Computed values

We ran rMS-RPBEl on Ti5In3 (Cmmm) and found that its cell volume per atom is 18.7 Å^3/atom.

When TaCoNi2 (Amm2) is calculated with DFT-r2SCAN, the cell volume per atom is 11.9 Å^3/atom.

We ran MACE-MPA-0 (machine-learned potential) on SrCu6F8 (R-3) (+0.75% biaxial strain in the (0001) plane) and found that its cell volume per atom is 13.1 Å^3/atom.

We ran DFT-r2SCAN on Na2MgSnS4 (I-42m) and found that its cell volume per atom is 21.8 Å^3/atom.

When Ti2CuAl2 (I4mm) is calculated with DFT-PBEsol, the cell volume per atom is 14.7 Å^3/atom.

When TaNb3C4 (Pm-3m) is calculated with DFT-PBEsol, the cell volume per atom is 11.0 Å^3/atom.

When Rb2CaMn2Te4 (C2/m) is calculated with PET-OMat-S (machine-learned potential), the cell volume per atom is 36.0 Å^3/atom.

When RuRh2Al3 (P4/mmm) is calculated with optPBE-vdW, the cell volume per atom is 13.6 Å^3/atom.

When C4H6I2N2Zn (Cmcm) (at a pressure of 4 GPa) is calculated with r2SCAN+rVV10, the cell volume per atom is 13.4 Å^3/atom. As measured, C4H6I2N2Zn (Cmcm) at ambient pressure has a volume of 17.37 Å³/atom (220 K, diffraction).

We ran rVV10 on C13H16Ru (P212121) (at a pressure of 4 GPa) and found that its cell volume per atom is 7.3 Å^3/atom. In the lab, C13H16Ru (P212121) at ambient pressure shows a volume of 8.90 Å³/atom (150 K, diffraction).

When Rb2AgCrI6 (P-3m1) is calculated with SevenNet-l3i5 (machine-learned potential), the cell volume per atom is 42.6 Å^3/atom.

We ran DFT-PBEsol on Nd2FeCoO6 (P4/mmm) and found that its cell volume per atom is 10.6 Å^3/atom.

We ran DFT-PBEsol on Hf3Zr3N2 (R32) (at a pressure of 9 GPa) and found that its cell volume per atom is 16.4 Å^3/atom.

When Mg2HgSe2Te (Cm) is calculated with PET-OMat-S (machine-learned potential), the cell volume per atom is 30.4 Å^3/atom.

When SrIr2In9 (P6/mmm) is calculated with DFT-PBEsol, the cell volume per atom is 23.9 Å^3/atom.

When CuFe6Ni7 (P4/mmm) (at a pressure of 1.5 GPa) is calculated with PET-OMat-S (machine-learned potential), the cell volume per atom is 11.1 Å^3/atom.